{"formula": "monoclinic IrPt₂PdSi₄", "sg": "Pm", "case": "-0.5% [010] uniaxial strain", "xc": "PBEsol", "density of states N(E) averaged over approximately E_F ± 0.2 eV [states/eV per atom]": 0.239, "energy difference ΔE with respect to the unstrained lattice [meV atom⁻¹]": 0.173, "longitudinal stress in uniaxial tension (+) or compression (−) [GPa]": -0.754}
{"formula": "monoclinic IrPt₃Si₄", "sg": "Pm", "xc": "WC", "density of states N(E) averaged over approximately E_F ± 0.2 eV [states/eV per atom]": 0.246}
{"formula": "TiVO4", "sg": "Cmmm", "case": "-2% uniaxial strain along [010]", "xc": "PBE", "density of states N(E) averaged over approximately E_F ± 0.2 eV [states/eV per atom]": 0.549, "spin polarisation of the electronic states near the Fermi level [%]": 99.88, "largest single-site spin moment (m_max) [μB]": 0.952, "energy difference ΔE with respect to the unstrained lattice [meV atom⁻¹]": 5.527, "longitudinal stress in uniaxial tension (+) or compression (−) [GPa]": -7.999}
{"formula": "tetragonal CoNi₃Ge₂Si₂", "sg": "P4mm", "xc": "PBE", "density of states N(E) averaged over approximately E_F ± 0.2 eV [states/eV per atom]": 0.223}
{"formula": "tetragonal AlSb", "sg": "P4/mmm", "xc": "optB88-vdW", "remark": "doubtful", "density of states N(E) averaged over approximately E_F ± 0.2 eV [states/eV per atom]": 0.495, "average v_F [10⁵ m/s]": 9.173}
{"formula": "epsilon-ZrH2", "sg": "I4/mmm", "xc": "PBEsol", "density of states N(E) averaged over approximately E_F ± 0.2 eV [states/eV per atom]": 0.193, "average v_F [10⁵ m/s]": 4.549, "ħω_p (directional average) [eV]": 3.758, "basal-plane Drude plasma energy ħω_p [eV]": 3.698, "intraband plasma energy for polarisation parallel to the c axis [eV]": 3.875, "orientationally averaged ρλ figure of merit [10⁻¹⁶ Ω m²]": 19.18}
{"formula": "ZrSnSe4", "case": "sheet, -1.6% biaxial strain in its plane", "xc": "PBEsol", "density of states N(E) averaged over approximately E_F ± 0.2 eV [states/eV per atom]": 0.199, "energy difference ΔE with respect to the unstrained lattice [meV atom⁻¹]": 5.106, "average in-plane stress (tensile positive) [N/m]": -1.240}
{"formula": "trigonal SnZrWSe₆", "sg": "P3m1", "xc": "LDA", "density of states N(E) averaged over approximately E_F ± 0.2 eV [states/eV per atom]": 0.240}
{"formula": "monoclinic Ir₂Co₃Ni", "sg": "C2/m", "case": "-1.2% [001] uniaxial strain", "xc": "PBE", "density of states N(E) averaged over approximately E_F ± 0.2 eV [states/eV per atom]": 1.283, "spin polarisation of the electronic states near the Fermi level [%]": -16.95, "largest single-site spin moment (m_max) [μB]": 1.596}
{"formula": "monoclinic TiTaVSi₆", "sg": "P2", "case": "(001) in-plane biaxial strain of -1%", "xc": "PBE", "density of states N(E) averaged over approximately E_F ± 0.2 eV [states/eV per atom]": 0.290, "energy difference ΔE with respect to the unstrained lattice [meV atom⁻¹]": 3.695, "average of the two in-plane principal stresses (tension taken as positive) [GPa]": -4.473}
{"formula": "alpha-Sr₂VO₄", "xc": "r²SCAN", "density of states N(E) averaged over approximately E_F ± 0.2 eV [states/eV per atom]": 0.285, "spin polarisation of the electronic states near the Fermi level [%]": 94.70, "largest single-site spin moment (m_max) [μB]": 0.784}
{"formula": "orthorhombic HMnO₂", "sg": "Cmcm", "case": "same cell size and shape as HCoO₂", "xc": "r²SCAN", "density of states N(E) averaged over approximately E_F ± 0.2 eV [states/eV per atom]": 0.415, "spin polarisation of the electronic states near the Fermi level [%]": 99.95, "largest single-site spin moment (m_max) [μB]": 3.743}
{"formula": "orthorhombic Ti₄CN₃", "sg": "Cmmm", "xc": "r²SCAN", "density of states N(E) averaged over approximately E_F ± 0.2 eV [states/eV per atom]": 0.364}
{"formula": "trigonal Be₂YNbSi₂", "sg": "P-3m1", "xc": "r²SCAN", "density of states N(E) averaged over approximately E_F ± 0.2 eV [states/eV per atom]": 0.192}
{"formula": "tetragonal Hf₂N", "sg": "P4₂/mnm", "xc": "rSCAN", "density of states N(E) averaged over approximately E_F ± 0.2 eV [states/eV per atom]": 0.386}
{"formula": "tetragonal HfTiN₂", "sg": "P4/mmm", "case": "-1.6% [110] uniaxial strain", "xc": "PBEsol", "density of states N(E) averaged over approximately E_F ± 0.2 eV [states/eV per atom]": 0.388, "average v_F [10⁵ m/s]": 7.692, "energy difference ΔE with respect to the unstrained lattice [meV atom⁻¹]": 5.567, "longitudinal stress in uniaxial tension (+) or compression (−) [GPa]": -10.72}
{"formula": "trigonal Ti₂VCu₃", "sg": "P3m1", "case": "15 GPa", "xc": "r²SCAN", "density of states N(E) averaged over approximately E_F ± 0.2 eV [states/eV per atom]": 0.794}
{"formula": "BiCoS3", "sg": "P4mm", "case": "-2% uniaxial strain along [001]", "xc": "r²SCAN", "density of states N(E) averaged over approximately E_F ± 0.2 eV [states/eV per atom]": 0.777}
{"formula": "Ti3MoN2", "sg": "Imm2", "case": "-1% biaxial strain in the (100) plane", "xc": "r²SCAN", "remark": "doubtful: the average over energy may be far from the value at the Fermi level itself, and can even change the other way", "density of states N(E) averaged over approximately E_F ± 0.2 eV [states/eV per atom]": 0.622}
{"formula": "monoclinic W₅Mo₂", "sg": "C2/m", "case": "(010) in-plane biaxial strain of -2.4%, no out-of-plane cell relaxation", "xc": "PBE", "density of states N(E) averaged over approximately E_F ± 0.2 eV [states/eV per atom]": 0.507, "energy difference ΔE with respect to the unstrained lattice [meV atom⁻¹]": 41.77, "average of the two in-plane principal stresses (tension taken as positive) [GPa]": -18.18}
{"formula": "monoclinic VPtTe₄", "sg": "P2/m", "xc": "r2SCAN+rVV10", "density of states N(E) averaged over approximately E_F ± 0.2 eV [states/eV per atom]": 0.416, "spin polarisation of the electronic states near the Fermi level [%]": 24.68, "largest single-site spin moment (m_max) [μB]": 1.845}
{"formula": "NbMoCSi", "sg": "Pmm2", "xc": "r²SCAN", "density of states N(E) averaged over approximately E_F ± 0.2 eV [states/eV per atom]": 0.461, "average v_F [10⁵ m/s]": 3.983}
{"formula": "tetragonal LiBe₂SiGe", "sg": "P4/nmm", "xc": "r²SCAN", "density of states N(E) averaged over approximately E_F ± 0.2 eV [states/eV per atom]": 0.204}
{"formula": "hexagonal Os₄HgPb", "sg": "P-6m2", "xc": "SCAN", "density of states N(E) averaged over approximately E_F ± 0.2 eV [states/eV per atom]": 0.804, "spin polarisation of the electronic states near the Fermi level [%]": -16.90, "largest single-site spin moment (m_max) [μB]": 0.810}
{"formula": "cubic PdCd₃", "sg": "Pm-3m", "case": "+1.5% [001] uniaxial strain", "xc": "vdW-DF2", "density of states N(E) averaged over approximately E_F ± 0.2 eV [states/eV per atom]": 0.331, "average v_F [10⁵ m/s]": 11.54, "energy difference ΔE with respect to the unstrained lattice [meV atom⁻¹]": 0.396, "longitudinal stress in uniaxial tension (+) or compression (−) [GPa]": 0.446}
{"formula": "tetragonal In₄Se", "sg": "P-42₁c", "case": "same cell size and shape as In₄S", "xc": "PBE", "density of states N(E) averaged over approximately E_F ± 0.2 eV [states/eV per atom]": 0.441}
{"formula": "rhombohedral Ni₃Fe", "sg": "R-3m", "case": "(0001) in-plane biaxial strain of +3%", "measured": "unstrained Ni3Fe (Pm-3m): ordered moment = 2.75 μB (for Fe, neutron diffraction)", "xc": "LAK", "density of states N(E) averaged over approximately E_F ± 0.2 eV [states/eV per atom]": 0.914, "average v_F [10⁵ m/s]": 3.637, "spin polarisation of the electronic states near the Fermi level [%]": -72.32, "largest single-site spin moment (m_max) [μB]": 2.965}
{"formula": "Ni2ZnGe", "sg": "Fm-3m", "xc": "LDA", "density of states N(E) averaged over approximately E_F ± 0.2 eV [states/eV per atom]": 0.453, "average v_F [10⁵ m/s]": 6.666, "VRH shear modulus G [GPa]": 43.73, "Young's modulus (Voigt–Reuss–Hill average) [GPa]": 122.0, "second-order elastic constant C11 [GPa]": 212.5, "second-order elastic constant C12 [GPa]": 184.6}
{"formula": "hexagonal MoReS₂Se₂", "sg": "P-6m2", "case": "(0001) in-plane biaxial strain of +3.6%", "xc": "PBE+D3(BJ)", "density of states N(E) averaged over approximately E_F ± 0.2 eV [states/eV per atom]": 0.622, "energy difference ΔE with respect to the unstrained lattice [meV atom⁻¹]": 22.00, "average of the two in-plane principal stresses (tension taken as positive) [GPa]": 4.800}
{"formula": "tetragonal Ni₃Ag₃Sn₂", "sg": "P-4m2", "case": "(110) in-plane biaxial strain of -2%", "xc": "LDA", "density of states N(E) averaged over approximately E_F ± 0.2 eV [states/eV per atom]": 0.489, "energy difference ΔE with respect to the unstrained lattice [meV atom⁻¹]": 2.665, "average of the two in-plane principal stresses (tension taken as positive) [GPa]": -1.179}
{"formula": "Ge2ScGaTe5", "sg": "P3m1", "xc": "rev-vdW-DF2", "density of states N(E) averaged over approximately E_F ± 0.2 eV [states/eV per atom]": 0.411}
{"formula": "cubic CsBi₂", "sg": "Fd-3m", "xc": "PBE", "remark": "doubtful", "density of states N(E) averaged over approximately E_F ± 0.2 eV [states/eV per atom]": 0.724}